Simulation summary

| crystal | space group | case | measured | method | remark | result |
|---|---|---|---|---|---|---|
| Sn7Ge3Si2 | P3m1 | -2.4% [1-100] uniaxial strain | - | PBE | - | energy relative to the unstrained cell 2.481 meV/atom; uniaxial stress, positive in tension -1.333 GPa |
| BiFeO3 | R3c | no spin | - | r2SCAN | - | density of states within about 0.2 eV of the Fermi level 0.839 states/eV per atom |
| K4ZnHgCl8 | Pm | - | - | LDA | doubtful: it includes the strain energy of another functional's geometry | energy of formation -1.7 eV per atom |
| t-selenium | - | - | volume = 27.10 Å³/atom (diffraction) | PBE+D3(BJ) | - | volume 24 Å³ per atom |
| TiW | Cmmm | ε_biax = +1.6% in the (010) plane | - | EAM (force field) | - | lowest optical phonon at the zone centre (negative if imaginary) 101.8 cm⁻¹ |
| moissanite-6H (silicon carbide) | - | +1% [11-20] uniaxial strain | unstrained SiC (cubic, F-43m): smallest direct gap = 6.0 eV (300 K) | HSE06@PBE | - | calculated smallest direct gap 4.139 eV |
| RuO2 | P42/mnm | -1.2% biaxial strain in the (001) plane | unstrained RuO2 (P42/mnm): volume = 10.45 Å³/atom (diffraction) | MACE-MPA-0 (machine-learned potential) | - | volume 11 Å³ per atom |
| lanthanum tantalate | P-4m2 | - | - | PBEsol0 | - | calculated band gap 4.2 eV |